First-principles data

DFT-PBEsol gives AlPt$_{4}$Mg$_{2}$Si$_{3}$ [P$\bar{4}$m2, No. 115] an average DOS within approximately ±0.4 eV of the Fermi level of 0.399 states/eV per atom.
r2SCAN+rVV10 gives AlB2-type MnB2 [P6/mmm] (remark: not the ground state) an average DOS within approximately ±0.4 eV of the Fermi level of 0.409 states/eV per atom, a spin polarisation in the vicinity of the Fermi level of 36.82 % and a largest on-site spin moment of 2.826 μB. Experiment gives MnB2 (P6/mmm) an ordered moment of 2.6 μB (powder, for Mn, neutron diffraction).
DFT (r2SCAN) predicts that a neutral vacancy on the La sublattice in Sn$_{3}$La$_{3}$Ca$_{2}$ [P6$_{3}$/mcm, No. 193] (32-atom host supercell) has an average DOS within approximately ±0.4 eV of the Fermi level of 0.385 states/eV per atom.
N12 gives Ag$_{4}$Mg$_{6}$Ba [P$\bar{6}$m2, No. 187] an average DOS within approximately ±0.4 eV of the Fermi level of 0.542 states/eV per atom.